With PBE, we obtain for ScCu<sub>3</sub>In<sub>2</sub>O<sub>6</sub> (C2/m) (-1.5% uniaxial strain along [100]) a calculated band gap of 0.8 eV.
Calculations on Gd2RuAl (P63cm) with PBE+U yield a volume of 23 Å³/atom.
With PBE+D3(BJ), we obtain for Cd<sub>2</sub>PI (R3m) (+1.5% biaxial strain in the (0001) plane, other dimensions held) (remark: without LO-TO splitting) a highest zone-center phonon frequency of 299 cm-1.
With rSCAN, we obtain for indium nitride (F-43m) (-2.4% biaxial strain in the (001) plane) a volume of 15 Å³/atom. In the lab, unstrained InN (P63mc) shows a volume of 15.39 Å³/atom (diffraction).
With r2SCAN, we obtain for Sn<sub>2</sub>GePb<sub>5</sub> (Pmm2) a density of states within about 0.2 eV of the Fermi level of 0.183 states/eV per atom.
Calculations on Ba<sub>2</sub>TaRuO<sub>6</sub> (P4/mmm) (-3% uniaxial strain along [100], other dimensions held) with PBEsol (remark: doubtful) yield an energy relative to the unstrained cell of 14.16 meV/atom and a uniaxial stress, positive in tension of -11.41 GPa.
Calculations on Ni2VCr3O8 (Cm) with PBE+U yield a net magnetic moment of 0.1 μB/atom.
Calculations on In<sub>2</sub>GaAl<sub>3</sub>N<sub>6</sub> (Cm) (+0.8% uniaxial strain along [010]) with MACE-MPA-0 (machine-learned potential) yield an energy relative to the unstrained cell of 0.574 meV/atom and a uniaxial stress, positive in tension of 1.840 GPa.
Calculations on alpha-quartz germanium dioxide (P3<sub>2</sub>21) with PBEsol yield a volume of 14 Å³/atom. As measured, GeO2 (P3221) has a volume of 13.54 Å³/atom (298 K, diffraction).
With optB88-vdW, we obtain for cubic ruthenium diselenide a lowest optical phonon at the zone centre (negative if imaginary) of 130.9 cm⁻¹.
With PBE, we obtain for Ba<sub>2</sub>SrTi<sub>3</sub>O<sub>9</sub> (Pm) (+1.6% biaxial strain in the (001) plane) a mean electron effective mass of 0.76 m_e.
With PBE, we obtain for LuYAl2O6 (I-42m) a hole mass (harmonic mean over directions) of 1.038 m_e.
With PET-OMAD-S (machine-learned potential), we obtain for Ga<sub>4</sub>Al<sub>2</sub>N<sub>5</sub>P (P3m1) (+2.4% biaxial strain in the (0001) plane, other dimensions held) an energy relative to the unstrained cell of 15.61 meV/atom and a mean in-plane stress, positive in tension of 8.045 GPa.
With PET-OMat-S (machine-learned potential), we obtain for erbium monosulfide (F-43m) (-2.25% biaxial strain in the (001) plane) a volume of 27 Å³/atom. Experimentally, unstrained ErS (Fm-3m) has a volume of 20.15 Å³/atom (diffraction).
Calculations on Sr<sub>2</sub>TiSnO<sub>6</sub> (P4/mmm) (+2.25% shear strain between [110] and [001]) with PBE yield a mean electron effective mass of 0.40 m_e.
With SevenNet-l3i5 (machine-learned potential), we obtain for GdFeCoGe<sub>2</sub> (I-4m2) a lowest optical phonon at the zone centre (negative if imaginary) of 106.7 cm⁻¹.
With HSE06@PBE, we obtain for AlB<sub>4</sub>N<sub>5</sub> (Cm) a calculated band gap of 3.5 eV.
With PBE+D3(BJ), we obtain for 4H-silicon carbide a volume of 10 Å³/atom. In experiments on SiC (24-layer polytype, R3m), the volume is 10.37 Å³/atom (diffraction).
With PBE, we obtain for TiSiC<sub>2</sub> (P3m1) a volume of 12 Å³/atom.
With PBEsol, we obtain for RhCo<sub>4</sub> (R-3m) a lattice constant a of 2.531 Å, a lattice constant c of 30.36 Å, a density of 10.02 g/cm³, a mean distance to the nearest neighbour of 2.447 Å, a shortest distance from Co to its first shell of neighbours of 2.427 Å and a longest distance from Co to its first shell of neighbours of 2.586 Å.
Calculations on AgLi<sub>3</sub>Se<sub>2</sub> (Cmme) with PET-OMat-S (machine-learned potential) yield a volume of 27 Å³/atom.
Calculations on FeRhAl2 (Fm-3m) (on the lattice of LiRhAl2) with PET-OMat-S (machine-learned potential) yield a bulk modulus of 110 GPa.
With MACE-MPA-0 (machine-learned potential), we obtain for Hf<sub>2</sub>TiTaSi<sub>4</sub> (Pmm2) a lowest optical phonon at the zone centre (negative if imaginary) of -57.20 cm⁻¹.
Calculations on MgZn3O4 (Amm2) with GW (G0W0@PBEsol) yield a calculated smallest direct gap of 2.498 eV. Experimentally, Mg0.25Zn0.75O (alloy, wurtzite, P63mc) has a band gap of 3.8 eV (film, 300 K, optical absorption).